Computed values

1. ScKO<sub>2</sub> in R-3m, -1.6% biaxial strain in the (0001) plane: LDA (VWN) calculated E<sub>g</sub> 3.5 eV
2. Ba2HfO4 in I4/mmm, -1% uniaxial strain along [001]: PET-OMat-S (machine-learned potential) energy relative to the unstrained structure 0.840 meV/atom, uniaxial stress σ (positive in tension) -1.593 GPa
3. Y<sub>2</sub>GaN<sub>3</sub> in P3m1: PET-OMAD-S (machine-learned potential) volume per atom 16 Å3/atom
4. NbLuSe<sub>6</sub> in Pm, at 3 GPa: PBE+D3(BJ) D(E) averaged from about 0.2 eV below to about 0.2 eV above E<sub>F</sub> 0.247 states/eV per atom
5. ZnMgSiO<sub>4</sub> in Imma, +2.4% uniaxial strain along [001]: PBEsol volume per atom 10 Å3/atom
6. ordered Ge<sub>0.5</sub>Si<sub>2.5</sub>N<sub>4</sub> in Pm, -1.2% biaxial strain in the (010) plane: PBEsol (remark: doubtful) energy relative to the unstrained structure 5.624 meV/atom
7. B<sub>2</sub>SbAs in P-4m2: PBE enthalpy of formation 0.2 eV/atom
8. Pb<sub>4</sub>S<sub>2</sub>SeTe in P3m1: PET-OMat-S (machine-learned potential) enthalpy of formation -0.4 eV/atom
9. ReW in Cmmm, at 16 GPa: PBE D(E) averaged from about 0.2 eV below to about 0.2 eV above E<sub>F</sub> 0.800 states/eV per atom, relative enthalpy ΔH (vs. CsCl-type) 29.09 meV/atom
10. CdMgSSe in R3m, +0.75% uniaxial strain along [11-20]: PET-OMat-S+D3(BJ) (machine-learned potential) volume per atom 26 Å3/atom
11. ZnSrNF in P4/nmm: PBE+D4 calculated E<sub>g</sub> 1.3 eV
12. TiNbRu2 in Fm-3m: LDA average band velocity magnitude at E<sub>F</sub> 3.248 10⁵ m/s
13. PtCs<sub>2</sub>H<sub>3</sub>F<sub>3</sub> in Fmm2: optB88-vdW volume per atom 19 Å3/atom
14. SnPS3 in C2/m: rev-vdW-DF2 volume per atom 25 Å3/atom; vs measured: SnPS3 (P21/c): volume 22.66 Å³/atom (diffraction)
15. SnTiBa<sub>2</sub>O<sub>6</sub> in Amm2, -2% uniaxial strain along [001]: SevenNet-l3i5+D3(BJ) (machine-learned potential) energy relative to the unstrained structure 3.452 meV/atom, uniaxial stress σ (positive in tension) -4.087 GPa
16. NbTiSi<sub>2</sub> in Pmm2: PBE enthalpy of formation -0.4 eV/atom
17. Ga2PSb in P3m1: PBEsol+D3(BJ) D(E) averaged from about 0.2 eV below to about 0.2 eV above E<sub>F</sub> 0.060 states/eV per atom
18. α-cesium lead bromide, -0.8% uniaxial strain along [111]: PBE+D3(BJ) energy relative to the unstrained structure 0.112 meV/atom, uniaxial stress σ (positive in tension) -0.106 GPa
19. ZnCa<sub>2</sub>P<sub>2</sub> in I4/mmm: PBEsol (remark: doubtful: the gap is so narrow that the bands may be inverted) m<sub>h</sub>* (harmonic average over directions) 0.384 mₑ
20. ordered In<sub>0.5</sub>Al<sub>1.5</sub>S<sub>3</sub> in Cm: r2SCAN volume per atom 20 Å3/atom
21. Pb<sub>2</sub>Cs<sub>2</sub>Cl<sub>3</sub>Br<sub>3</sub> in P-4m2, +1% biaxial strain in the (001) plane: HSE06@PBE calculated E<sub>g</sub> 2.3 eV; vs measured: unstrained CsPbBr1.5Cl1.5 (alloy, Pnma): band gap 2.72 eV
22. NiCo<sub>2</sub>FeB<sub>4</sub> in Pm: MACE-MPA-0 (machine-learned potential) lowest optical phonon frequency at Γ (imaginary shown as negative) 160.8 cm^-1
23. GeSe, sheet, +1% biaxial strain in its plane: PBE (remark: without LO-TO splitting) maximum zone-center phonon frequency (no LO-TO splitting) 233 cm^-1
24. PbCuF<sub>6</sub> in P-1: HSEsol largest atomic spin magnetic moment 0.852 Bohr magnetons